Zr6MnSn2 [P-62m], external pressure of 8 GPa
functional: SOGGA11
V/N: 20.6 Å3/atom

VIn4 [Im-3m]
functional: r2SCAN
V/N: 25.3 Å3/atom

TiIrCu4 [F-43m], (001) biaxial strain, ε = +2.4%
functional: LDA
V/N: 12.3 Å3/atom

BaAgGa2 [Cmcm]
functional: HSE12s
V/N: 25.8 Å3/atom

Ge2Si3C7 [Amm2], external pressure of 3 GPa
functional: rev-vdW-DF2
V/N: 12.5 Å3/atom

Hf4Co2Cu [R-3m]
functional: WC
V/N: 17.0 Å3/atom

Cs2Sn2O5 [C2/m]
functional: MACE-MPA-0 (machine-learned potential)
V/N: 21.1 Å3/atom

CdPb4Se3Te2 [Cm]
functional: HISS
V/N: 29.8 Å3/atom

ZnLa2MnO6 [R-3]
functional: r2SCAN
V/N: 11.8 Å3/atom

MgCd5Se6 [C222]
functional: PET-OMAD-S (machine-learned potential)
V/N: 27.8 Å3/atom

Sn3As2Se3Te3 [C2/m]
functional: MACE-MPA-0 (machine-learned potential)
V/N: 28.2 Å3/atom

GdCu2 [Imma], -1.5% biaxial strain in the (001) plane
functional: PBEsol
V/N: 17.2 Å3/atom

C8H6Br4 [P-1], external pressure of 8 GPa
functional: HSE06+D3
V/N: 11.1 Å3/atom
measured: C8H6Br4 (P-1) at ambient pressure: volume 14.70 Å³/atom (100 K, diffraction)

Cs2KRbMg2Cd2Sb4 [Fmm2], -1.2% uniaxial strain parallel to [100]
functional: PBEsol
V/N: 33.8 Å3/atom

In3Al3Se2Te4 [Cm], (001) biaxial strain, ε = +1%
functional: rev-vdW-DF2
V/N: 32.5 Å3/atom

Pb4HgTe5 [I4/mmm], (001) biaxial strain, ε = +2%
functional: r2SCAN
V/N: 34.9 Å3/atom

Pd2AuTl [Pm-3m]
functional: PET-MAD-S 1.6 (machine-learned potential)
V/N: 17.6 Å3/atom

Ge2H4O2SSe [Pc], external pressure of 1 GPa
functional: r2SCAN+D3(BJ)-ATM
V/N: 13.7 Å3/atom

HoFe3B2 [P6/mmm]
functional: LDA+U
remark: doubtful: the cell isn't fully relaxed
V/N: 10.4 Å3/atom

Mg2Ga2Sn3 [P-1]
functional: HSE06
V/N: 24.0 Å3/atom

MgGeN2 [R-3m]
functional: PBEsol
V/N: 9.5 Å3/atom

Ge3SnSe2Te2 [P4mm], +1.6% uniaxial strain parallel to [110]
functional: mBEEF
V/N: 26.8 Å3/atom

rock-salt TaC [Fm-3m]
functional: r2SCAN+rVV10
V/N: 11.1 Å3/atom
measured: volume 11.04 Å³/atom (diffraction)

ZrPd2NiSi4 [Pm], +1.5% biaxial strain in the (100) plane
functional: PBEsol
V/N: 14.6 Å3/atom